YBO3 (Cmcm): calculated and measured properties

Volume
- calculated, r²SCAN+rVV10: 10.83 Å³/atom
- calculated, HSE06: 10.84 Å³/atom
- calculated, r2SCAN: 10.9 Å³/atom
- calculated, the RPA on the volume (on r²SCAN's orbitals): 10.86 Å³/atom
- experiment: 10.89 Å³/atom (diffraction)